First-principles data

## CsAuC₂ [P4/mmm]
HSE06+BSE results
E_b (lowest direct exciton): 0.745 eV
E_opt (first bright exciton): 2.341 eV

## NbPd2 [I4/mmm]
r²SCAN results
ρ_calc: 10.64 g/cm³
avg. NN distance r_NN: 2.749 angstrom
lattice constant a: 3.365 angstrom
c: 8.425 angstrom
average Pd-site bond length (10 nearest neighbors): 2.775 angstrom

## ordered Mg₀.₇₅Zn₀.₂₅O [Pmm2], +3% equibiaxial strain in (001)
rigid-ion Morse (force field) results
elastic strain energy: 8.330 meV atom⁻¹
average in-plane normal stress (+ tensile, − compressive): 3.819 GPa

## ZnAu [R-3m], periodic 1/1 multilayer
r²SCAN results
electronic density of states near the Fermi level (within about 0.4 eV): 0.286 states/eV per atom
Drude plasma energy ħω_p averaged over directions: 8.703 eV
free-carrier plasma energy in the ab plane: 8.188 eV
ω_p ∥ c: 9.652 eV
direction-averaged resistivity scaling figure of merit (ρ_0λ): 8.516 10⁻¹⁶ Ω m²
resistivity–mean free path product in the basal plane: 8.672 10⁻¹⁶ Ω m²

## Mg4CdZnO6 [P-3m1], -0.8% uniaxial strain along [0001]
r²SCAN results
mean transverse strain ε_trans: 0.178 %

## TiWPtAl₅ [Pmm2]
PET-OMat-S (machine-learned potential) results
V/N: 15.4 Å³ per atom

## Al₅N₂As₃ [R3m], pressurized to 3 GPa
HSE results
electronic density of states near the Fermi level (within about 0.2 eV): 0.028 states/eV per atom

## LaHfNbO₆ [P-31c], -1% equibiaxial strain in (0001)
HSE12+SOC results
theoretical bandgap: 5.89 eV

## NaMoTl₂F₆ [Fm-3m]
r²SCAN results
lowest optical phonon frequency at Γ (imaginary shown as negative): 25.94 1/cm

## InB₂P₂Sb [P3m1]
BEEF-vdW results
V/N: 18.7 Å³ per atom

## BaZrAs₂O₈ [C2/m]
HSE results
theoretical E_g (direct): 5.743 eV

## SrMg₅ [P6/mmm]
AM05 results
electronic density of states near the Fermi level (within about 0.2 eV): 0.500 states/eV per atom

## HfPd₅Zn [P4/mmm]
GGA-PBEsol results
heat of formation: -0.59 eV per atom

## RbAuSeO2 [C2/c]
r²SCAN results
ρ_calc: 5.696 g/cm³
avg. NN distance r_NN: 2.050 angstrom
lattice constant a: 5.814 angstrom
c: 6.490 angstrom
conventional-cell β: 99.03 deg

## SrPt₂Au₃ [P6/mmm]
r²SCAN+SOC results
heat of formation: -0.47 eV per atom

## LaLuO₃ [P6₃/mmc]
GGA-PBEsol results
incompressibility: 139 GPa

## ordered Sc₃ZnAl₀.₅In₁.₅ [I4mm]
PET-MAD-S 1.6 (machine-learned potential) results
incompressibility: 68 GPa

## LaNiRuSn₂ [I-4m2]
r²SCAN results
electrical resistivity at 300 K: 41.8 μΩ cm

## ZnGeO₃ [R32]
r²SCAN results
V/N: 9.8 Å³ per atom

## Sr2Cu2Ag [Immm]
PET-OMAD-S (machine-learned potential) results
incompressibility: 43 GPa

## ordered Ta₀.₅Nb₀.₅CoGe [P-4m2]
LDA results
mean high-frequency relative permittivity: 20.94
n_∞ (orientational average): 4.576

## Mg3Zr [P4/mmm]
rSCAN results
heat of formation: 0.00 eV per atom

## In₅N₂AsSb₂ [Cm]
LDA results
V/N: 23.7 Å³ per atom

## CaAu2Si2 [I4/mmm]
TM results
V/N: 18.5 Å³ per atom
measured: volume = 18.70 Å³/atom (diffraction)